Computed values

Q: What does r2SCANh give for t-elemental selenium (remark: of the electrons alone, at long wavelengths)?
A: The refraction index is 2.61 and the n$_{max}$ − n$_{min}$ is 0.751.
Measurements on it find a refractive index of 3 (trigonal, single crystal, at 589 nm, in the basal plane) and a size of the birefringence of 1.04 (trigonal).

Q: What does r2SCAN give for orthorhombic tritantalum pentanitride?
A: The average volume per atom is 12.8 Å³ per atom.
When it is measured, the volume is 12.73 Å³/atom (diffraction).